{"formula": "beryllium zinc sulfide BeZn3S4", "sg": "R3m", "case": "[1-100] axis strained uniaxially by +1.6%", "xc": "r2SCAN", "volume per atom [Å³ per atom]": 18.4}
{"formula": "LaLuCu2O2Te2", "sg": "P4mm", "xc": "r2SCAN", "volume per atom [Å³ per atom]": 19.2}
{"formula": "silver zinc indium selenide AgZnInSe3", "sg": "Cm", "xc": "r2SCAN", "volume per atom [Å³ per atom]": 26.2}
{"formula": "Sr2As2O2S3", "sg": "C2/m", "xc": "MACE-MPA-0 (machine-learned potential)", "volume per atom [Å³ per atom]": 20.9}
{"formula": "BaLaS2F", "sg": "P4/nmm", "xc": "optPBE-vdW", "volume per atom [Å³ per atom]": 26.4}
{"formula": "GaAlB2AsP3", "sg": "Pm", "xc": "PBEsol", "volume per atom [Å³ per atom]": 16.3}
{"formula": "GaAl3N3P", "sg": "Cm", "xc": "PBEsol", "volume per atom [Å³ per atom]": 12.9}
{"formula": "Zn3CdSSeTe2", "sg": "Cm", "xc": "revPBE0", "volume per atom [Å³ per atom]": 27.0}
{"formula": "Y-Cu-Al compound YCu2Al", "sg": "R-3m", "xc": "PBEsol", "volume per atom [Å³ per atom]": 16.9}
{"formula": "CdAgGaSe2S", "sg": "P1", "xc": "r2SCAN", "volume per atom [Å³ per atom]": 25.1}
{"formula": "Co-Cu-Pd compound CoCuPd8", "sg": "Cmmm", "case": "at 6 GPa", "xc": "r2SCAN", "volume per atom [Å³ per atom]": 13.9}
{"formula": "Au-In-Sn compound AuInSn", "sg": "P6_3mc", "xc": "LDA", "volume per atom [Å³ per atom]": 23.3}
{"formula": "Ta-Li compound Ta2Li", "sg": "P2_1/m", "case": "at 20 GPa", "xc": "PBEsol", "volume per atom [Å³ per atom]": 14.5}
{"formula": "silver thallium selenide AgTlSe", "sg": "Pnma", "case": "-2.4% (010) biaxial strain", "xc": "PET-OMAD-S (machine-learned potential)", "volume per atom [Å³ per atom]": 23.0, "measured": "unstrained AgTlSe (Pnma): volume = 25.11 Å³/atom (diffraction)"}
{"formula": "fluorite-type LuH2", "sg": "Fm-3m", "xc": "HSE06", "volume per atom [Å³ per atom]": 10.6, "measured": "volume = 10.62 Å³/atom (diffraction)"}
{"formula": "zinc-blende SiGe", "case": "[110] axis strained uniaxially by +1.5%", "xc": "GFN1-xTB (tight binding)", "volume per atom [Å³ per atom]": 23.3}
{"formula": "MgZn3Se3Te", "sg": "P3m1", "xc": "PBEsol", "volume per atom [Å³ per atom]": 24.7}
{"formula": "NdInOSe2", "sg": "P4/nmm", "case": "at 1.5 GPa", "xc": "BEEF-vdW", "volume per atom [Å³ per atom]": 22.5}
{"formula": "vanadium boride V2B3", "sg": "Cmcm", "case": "-1% (001) biaxial strain", "xc": "r2SCAN+D3(BJ)", "volume per atom [Å³ per atom]": 8.0, "measured": "unstrained V2B3 (Cmcm): volume = 8.41 Å³/atom (diffraction)"}
{"formula": "scandium indium bismuth oxide ScInBiO2", "sg": "I4mm", "case": "+2.4% (001) biaxial strain", "xc": "rMS-RPBEl", "volume per atom [Å³ per atom]": 19.4}
{"formula": "silver cadmium vanadium telluride Ag2CdVTe4", "sg": "I-42m", "xc": "HSE06", "volume per atom [Å³ per atom]": 32.3}
{"formula": "LuSeF", "sg": "P4/nmm", "xc": "PBEsol", "volume per atom [Å³ per atom]": 16.4}
{"formula": "Fr5CuO2Te", "sg": "P4/mmm", "xc": "r2SCAN+D3(BJ)-ATM", "volume per atom [Å³ per atom]": 39.6}
{"formula": "Au-Cu-In-Sn compound Au2Cu2InSn", "sg": "I4mm", "xc": "LDA", "volume per atom [Å³ per atom]": 17.2}
{"formula": "La6TeS12", "sg": "R-3", "xc": "PBEsol", "volume per atom [Å³ per atom]": 26.2}
{"formula": "calcium tin sulfide CaSnS2", "sg": "P4/mmm", "case": "+3% (001) biaxial strain", "xc": "B3LYP", "volume per atom [Å³ per atom]": 26.3}
{"formula": "Al6P4AsSb", "sg": "P3m1", "xc": "PET-OMAD-S (machine-learned potential)", "volume per atom [Å³ per atom]": 22.1}
{"formula": "Ga3AlPAs3", "sg": "P3m1", "xc": "GFN1-xTB (tight binding)", "volume per atom [Å³ per atom]": 23.0}
{"formula": "Au-Cu compound AuCu", "sg": "Pm-3m", "xc": "PET-OMat-S (machine-learned potential)", "volume per atom [Å³ per atom]": 14.9, "measured": "AuCu (P4/mmm): volume = 14.39 Å³/atom (diffraction)"}
{"formula": "Cu2SnS3", "sg": "Imm2", "case": "-2% biaxial strain in the (001) plane", "xc": "HSE06", "volume per atom [Å³ per atom]": 20.0, "measured": "unstrained Cu2SnS3 (Cc): volume = 20.06 Å³/atom (293 K, diffraction)"}
{"formula": "Zr-Pt-Ni-Ga compound Zr3Pt2NiGa3", "sg": "P-62m", "xc": "PBEsol", "volume per atom [Å³ per atom]": 16.6}
{"formula": "ε-In2S3", "xc": "PBEsol", "volume per atom [Å³ per atom]": 22.0, "measured": "volume = 21.83 Å³/atom (diffraction)"}